DFT results

rVV10 run on Hf3TaSe7Te (space group P3m1), +1.5% uniaxial strain along [0001] finished: length of lattice vector a = 3.746 Å, c-axis lattice parameter = 25.60 Å, ρ = 7.455 g/cm^3, mean nearest-neighbour distance = 2.706 Å, minimum first-shell distance around Se = 2.671 Å, first-shell Se bond distance (max.) = 2.699 Å
DFT-PBE run on orthorhombic TaW (space group Cmmm, #65), uniaxial [001] strain of -2.25% finished: length of lattice vector a = 3.268 Å, lattice constant b = 4.654 Å, c-axis lattice parameter = 4.453 Å, ρ = 17.89 g/cm^3, mean nearest-neighbour distance = 2.762 Å, minimum first-shell distance around Ta = 2.762 Å
r²SCAN+D3(BJ) run on NbW2MoS8 (space group Pmm2) finished: length of lattice vector a = 3.213 Å, lattice constant b = 12.20 Å, c-axis lattice parameter = 5.567 Å, ρ = 6.186 g/cm^3, mean nearest-neighbour distance = 2.412 Å, minimum first-shell distance around S = 2.404 Å
DFT-PBE run on InNaSe (space group P4/mmm) finished: length of lattice vector a = 4.146 Å, c-axis lattice parameter = 5.533 Å, ρ = 3.785 g/cm^3, mean nearest-neighbour distance = 2.822 Å
DFT (r2SCAN) run on CaPd2Ge2 (space group I4/mmm), +3% biaxial strain in the (001) plane finished: length of lattice vector a = 4.418 Å, c-axis lattice parameter = 9.845 Å, ρ = 6.883 g/cm^3, mean nearest-neighbour distance = 2.673 Å, minimum first-shell distance around Ge = 2.514 Å, first-shell Ge bond distance (max.) = 2.516 Å [experiment: unstrained CaPd2Ge2 (ThCr2Si2-type tetragonal, I4/mmm): a = 4.322, c = 9.967 Å (300 K, powder XRD)]
DFT-PBEsol run on orthorhombic Ti4Hf4CN7 (space group Amm2, #38), at 5 GPa finished: length of lattice vector a = 4.353 Å, lattice constant b = 8.713 Å, c-axis lattice parameter = 8.715 Å, ρ = 10.20 g/cm^3, mean nearest-neighbour distance = 2.141 Å, minimum first-shell distance around Hf = 2.149 Å
DFT-PBE run on orthorhombic Ga2PAs (space group Pmc21, #26) finished: length of lattice vector a = 3.966 Å, lattice constant b = 6.864 Å, c-axis lattice parameter = 6.530 Å, ρ = 4.583 g/cm^3, mean nearest-neighbour distance = 2.409 Å, minimum first-shell distance around Ga = 2.385 Å
DFT-PBEsol run on vacancy-ordered double perovskite cesium tin(IV) iodide finished: length of lattice vector a = 11.55 Å, ρ = 4.941 g/cm^3, mean nearest-neighbour distance = 3.141 Å, minimum first-shell distance around I = 2.871 Å, first-shell I bond distance (max.) = 2.871 Å [experiment: a = 11.628 Å (cubic, powder, 298 K, XRD Rietveld refinement)]
DFT-PBEsol run on trigonal PdNiAu2Sn4 (space group P-3m1, #164) finished: length of lattice vector a = 4.129 Å, c-axis lattice parameter = 10.85 Å, ρ = 10.72 g/cm^3, mean nearest-neighbour distance = 2.661 Å, minimum first-shell distance around Sn = 2.633 Å, first-shell Sn bond distance (max.) = 2.815 Å
DFT-PBE run on rhombohedral Hf3Si3N8 (space group R3, #146), uniaxial [0001] strain of +1.5% finished: length of lattice vector a = 9.210 Å, c-axis lattice parameter = 6.814 Å, ρ = 7.283 g/cm^3, mean nearest-neighbour distance = 1.812 Å, minimum first-shell distance around Hf = 1.970 Å, first-shell Hf bond distance (max.) = 2.244 Å
rev-vdW-DF2 run on monoclinic Ge4SSe2Te (space group Pm, #6), under biaxial strain of +1% in the (001) plane finished: length of lattice vector a = 4.521 Å, lattice constant b = 3.954 Å, c-axis lattice parameter = 11.03 Å, ρ = 5.121 g/cm^3, mean nearest-neighbour distance = 2.559 Å, minimum first-shell distance around S = 2.420 Å
DFT-PBEsol run on tetragonal SnWO5 (space group I4mm, #107), at 20 GPa finished: length of lattice vector a = 5.261 Å, c-axis lattice parameter = 7.412 Å, ρ = 6.194 g/cm^3, mean nearest-neighbour distance = 1.811 Å
PBE+U run on V4Co2O9F3 (space group C2) finished: length of lattice vector a = 8.747 Å, lattice constant b = 6.980 Å, c-axis lattice parameter = 6.941 Å, β angle of the conventional unit cell = 109.9 deg
DFT-PBE run on monoclinic Ga3As2Sb (space group Cm, #8), uniaxial [001] strain of +1.6% finished: length of lattice vector a = 21.76 Å, lattice constant b = 4.173 Å, c-axis lattice parameter = 7.367 Å, ρ = 5.082 g/cm^3, mean nearest-neighbour distance = 2.533 Å, minimum first-shell distance around Ga = 2.478 Å
DFT-PBE run on monoclinic LiCa4GaAs4 (space group Cm, #8) finished: length of lattice vector a = 16.03 Å, lattice constant b = 4.237 Å, c-axis lattice parameter = 7.226 Å, ρ = 3.631 g/cm^3, mean nearest-neighbour distance = 2.684 Å, β angle of the conventional unit cell = 90.30 deg
DFT (r2SCAN) run on MoAlB MAB phase, at 10 GPa finished: length of lattice vector a = 3.163 Å, lattice constant b = 13.76 Å, c-axis lattice parameter = 3.062 Å, ρ = 6.667 g/cm^3, mean nearest-neighbour distance = 2.135 Å, minimum first-shell distance around Al = 2.275 Å [experiment: MoAlB (Cmcm): a = 3.199, b = 13.922, c = 3.094 Å (single crystal, 293 K, single-crystal diffraction, on the paper's own axes); MoAlB (Cmcm) at ambient pressure: density 6.373 g/cm³]
DFT-PBE run on Pb3SeTe2 (space group P-3m1) finished: length of lattice vector a = 4.557 Å, c-axis lattice parameter = 11.16 Å, ρ = 7.909 g/cm^3, mean nearest-neighbour distance = 3.200 Å, minimum first-shell distance around Pb = 3.135 Å, first-shell Pb bond distance (max.) = 3.269 Å
DFT-PBE run on tetragonal HfTiZr2O8 (space group I-42m, #121), under biaxial strain of +1.5% in the (110) plane finished: length of lattice vector a = 5.053 Å, c-axis lattice parameter = 10.67 Å, ρ = 6.549 g/cm^3, mean nearest-neighbour distance = 1.985 Å, minimum first-shell distance around O = 1.847 Å, first-shell O bond distance (max.) = 2.266 Å
DFT-PBE run on tetragonal InTe (space group I4/mcm) finished: length of lattice vector a = 8.629 Å, c-axis lattice parameter = 7.231 Å, ρ = 5.981 g/cm^3, mean nearest-neighbour distance = 3.049 Å [experiment: a = 8.437, c = 7.139 Å (TlSe type, tetragonal), density 6.29 g/cm³ (298 K)]
DFT (r2SCAN) run on trigonal Pb6SeTe5 (space group P-3m1, #164), uniaxial [11-20] strain of -2% finished: length of lattice vector a = 4.572 Å, c-axis lattice parameter = 22.62 Å, ρ = 8.048 g/cm^3, mean nearest-neighbour distance = 3.213 Å, minimum first-shell distance around Se = 3.111 Å, first-shell Se bond distance (max.) = 3.142 Å
rev-vdW-DF2 run on WAsBr (space group P-6m2) finished: length of lattice vector a = 3.147 Å, c-axis lattice parameter = 13.88 Å, ρ = 9.448 g/cm^3, mean nearest-neighbour distance = 2.640 Å
DFT (r2SCAN) run on tetragonal zirconium germanate (space group I-4m2, #119) finished: length of lattice vector a = 3.824 Å, c-axis lattice parameter = 10.21 Å, ρ = 5.068 g/cm^3, mean nearest-neighbour distance = 1.927 Å, minimum first-shell distance around O = 1.879 Å, first-shell O bond distance (max.) = 2.438 Å
PBE+U run on orthorhombic CsCuCoF6 (space group Imma, #74) finished: length of lattice vector a = 7.336 Å, lattice constant b = 7.433 Å, c-axis lattice parameter = 10.35 Å
DFT (r2SCAN) run on SiO2 (space group Pccn), +3% biaxial strain in the (100) plane finished: length of lattice vector a = 4.587 Å, lattice constant b = 8.307 Å, c-axis lattice parameter = 8.846 Å, ρ = 2.368 g/cm^3, mean nearest-neighbour distance = 1.622 Å, minimum first-shell distance around Si = 1.620 Å [experiment: unstrained SiO2 (amorphous, fused quartz): density 2200 kg/m³ (298 K)]